Calculations on Zn2MoO4 [C2/c] (+2.4% strain along the [010] axis, no transverse cell relaxation) with GLLB-SC yield a calculated band gap of 1.3 eV. Calculations on Cs3AuGe4 [Pmmn] (-1.2% biaxial strain in the (001) plane) with HSE06@PBE yield a calculated band gap of 1.3 eV. With DD-r2SCANH, we obtain for CdSnO3 [R-3c] a calculated band gap of 3.1 eV. In experiments on CdSnO3 (Pnma), the band gap is 3.0 eV (powder). With r2SCANh, we obtain for SnC [R3m] a calculated band gap of 1.6 eV.